Simulation summary

formula  space group  case  method  calculated min. direct gap [eV]  measured
tetragonal CaTiO3  #140  +2.4% biaxial strain in the (001) plane, other dimensions held  DFT-PBE  2.084  unstrained CaTiO3 (orthorhombic perovskite, Pnma): smallest direct gap = 3.5 eV (Gamma-Gamma, approximate)
ordered GeS0.5Se0.5  #31  -  r2SCAN0  2.602  GeS0.5Se0.5 (alloy, Pnma): smallest direct gap = 1.38 eV (polarised absorption and photoreflectance)
Ti3SnO8  #71  -  hybrid DFT (HSE06)  3.309  -
ordered Ge2.5Si0.5N4  #166  -2.4% biaxial strain in the (0001) plane, other dimensions held  PBE0@PBE  4.223  -
NbFeSb  #216  -  PBE0  2.758  -
MgHgSe2  P-4m2  -  DFT (LDA)  0.462  -
Mg2CdZnO4  #99  +0.8% uniaxial strain along [110]  PBE0@PBE  4.356  -
TiO2  #137  -  GW (G₀W₀@PBE)  3.921  TiO2 (anatase, I41/amd): smallest direct gap = 3.5 eV
ordered Cs0.25K0.75Cl  #221  +1.6% biaxial strain in the (001) plane  hybrid DFT (HSE06)  5.697  -
CuI  -  ultrathin sheet  hybrid DFT (HSE06)  3.368  -
ordered MoSe1.5Te0.5  #156  +1.6% biaxial strain in the (0001) plane, other dimensions held  HSE06@PBE  1.439  MoSe1.5Te0.5 (alloy, P63/mmc): optical gap = 1.42 eV (1 layer, photoluminescence peak)
K2NiF4-type Ca2GeO4  -  at 10 GPa  DFT-PBE  4.216  -
rock-salt MgTe  -  +1.5% biaxial strain in the (001) plane  WC  2.075  unstrained MgTe (F-43m): band gap = 3.6 eV
CsBa2AsBr2  #187  +1.5% biaxial strain in the (0001) plane  hybrid DFT (HSE06)  1.529  -
Ga5AlP2As4  #146  at 6 GPa  DFT-PBE  1.040  -
Al3PAs2  #156  -  DFT (LDA)  2.194  -